DFT-PBEsol gives zincblende GaAs [F-43m, no. 216] (uniaxial strain ε = -1.5% along [110]) a volume of 22.5 Å³/atom. As measured, unstrained GaAs (F-43m) has a volume of 22.59 Å³/atom (diffraction).

DFT (LDA) predicts that rocksalt CaS [Fm-3m, no. 225] ((001) biaxial strain, ε = +1.6%) has a volume of 22.3 Å³/atom. In experiments on unstrained CaS (Fm-3m), the volume is 23.03 Å³/atom (diffraction).

GFN1-xTB (tight binding) predicts that RuO2 [P42/mnm] (+1% uniaxial strain along [001]) has a volume of 10.6 Å³/atom. Experiment gives unstrained RuO2 (P42/mnm) a volume of 10.46 Å³/atom (diffraction).

DFT-r2SCAN gives hcp Zn [P63/mmc] (+2.4% uniaxial strain along [11-20]) (remark: doubtful: the k-mesh, or the interpolation on it, may be too coarse) a volume of 14.4 Å³/atom. Experiment gives unstrained Zn (P63/mmc) a volume of 15.21 Å³/atom (diffraction).

optB88-vdW predicts that cubic HgTe [F-43m, no. 216] (at 8 GPa) has a volume of 31.1 Å³/atom. As measured, HgTe (F-43m) at ambient pressure has a volume of 33.70 Å³/atom (diffraction).

DFT-PBEsol predicts that famatinite (Cu₃SbS₄) (at 8 GPa) has a volume of 17.5 Å³/atom. When Cu3SbS4 (I-42m) at ambient pressure is measured, the volume is 19.49 Å³/atom (diffraction).

DFT-PBEsol predicts that CSi₃ [R3m, no. 160] has a volume of 14.1 Å³/atom.

DFT-PBEsol gives B₂NAs [P-4m2, no. 115] a volume of 9.5 Å³/atom.

DFT-r2SCAN predicts that LaMg₂ [Fd-3m, no. 227] has a volume of 28.3 Å³/atom. In experiments on LaMg2 (Fd-3m), the volume is 28.14 Å³/atom (diffraction).

DFT-r2SCAN predicts that Au [Fm-3m] has a volume of 17.5 Å³/atom. Experiment gives it a volume of 16.88 Å³/atom (293 K, diffraction).

DFT-PBE gives In₂AlP₂As [I-4m2, no. 119] a volume of 25.3 Å³/atom.

DFT-PBE gives YInScN₃ [P3m1, no. 156] a volume of 13.1 Å³/atom.

DFT-r2SCAN predicts that RbO₃I [R3m, no. 160] has a volume of 18.6 Å³/atom. Experiment gives RbO3I (Pm-3m) a volume of 18.47 Å³/atom (diffraction).

PET-OMAD-S (machine-learned potential) gives ZnBeS₂ [P-4m2, no. 115] a volume of 16.6 Å³/atom.

DFT-PBEsol gives CdK₄P₂ [R-3m, no. 166] a volume of 34.7 Å³/atom.

DFT-PBEsol gives Sr2ZnN2 [I4/mmm] a volume of 18.6 Å³/atom. In the lab, it shows a volume of 19.24 Å³/atom (diffraction).

PET-MAD-S 1.6 (machine-learned potential) predicts that GaBAs₂ [P-4m2, no. 115] has a volume of 17.9 Å³/atom.

DFT-PBEsol predicts that HgNa₂Se₂ [I4/mmm, no. 139] has a volume of 29.2 Å³/atom.

DFT-PBEsol gives MgZnO2 [R-3m] (-1.6% uniaxial strain along [1-100]) a volume of 9.5 Å³/atom.

PET-OMAD-S (machine-learned potential) predicts that ordered Na₀.₂₅Li₀.₇₅H [Pm-3m, no. 221] has a volume of 9.7 Å³/atom.

DFT-PBE gives rhombohedral Sb [R-3m, no. 166] ((10-10) biaxial strain, ε = +1%) a volume of 32.9 Å³/atom. Measurements on unstrained Sb (R-3m) find a volume of 30.20 Å³/atom (diffraction).

DFT-PBEsol gives AlBaSiH [P3m1, no. 156] a volume of 20.4 Å³/atom.

WC predicts that AuIn2 [Fm-3m] (at 2 GPa) has a volume of 23.1 Å³/atom. Experiment gives AuIn2 (Fm-3m) at ambient pressure a volume of 22.91 Å³/atom (diffraction).

PET-OMAD-S (machine-learned potential) gives L12 Ga₃Sc [Pm-3m, no. 221] ((111) biaxial strain, ε = -1.5%) a volume of 16.2 Å³/atom. Measurements on unstrained Ga3Sc (Pm-3m) find a volume of 17.17 Å³/atom (diffraction).

DFT-PBEsol predicts that α-ThSi2-type LaSi₂ has a volume of 21.0 Å³/atom.

DFT (LDA) gives Ta [Im-3m] a volume of 17.2 Å³/atom. Experiment gives it a volume of 18.01 Å³/atom (diffraction).

DFT-PBEsol gives cubic SrCl₂ a volume of 27.4 Å³/atom. Experiment gives it a volume of 28.30 Å³/atom (diffraction).

DFT-PBEsol gives A15 AuTa₃ a volume of 17.3 Å³/atom. When it is measured, the volume is 17.78 Å³/atom (diffraction).

DFT-PBE predicts that rock-salt TaC [Fm-3m] (at 8 GPa) has a volume of 11.0 Å³/atom. In experiments on TaC (Fm-3m) at ambient pressure, the volume is 11.04 Å³/atom (diffraction).

revPBE+D3(BJ)+SOC predicts that B₂PSb [R3m, no. 160] ((0001) biaxial strain, ε = +2%) has a volume of 14.9 Å³/atom.

DFT-PBEsol predicts that Li2O [Fm-3m] has a volume of 8.0 Å³/atom. When it is measured, the volume is 8.18 Å³/atom (diffraction).

MACE-MPA-0 (machine-learned potential) predicts that C54 TiSi2 [Fddd] (-1% biaxial strain in the (001) plane) has a volume of 13.8 Å³/atom. When unstrained TiSi2 (Fddd) is measured, the volume is 14.14 Å³/atom (diffraction).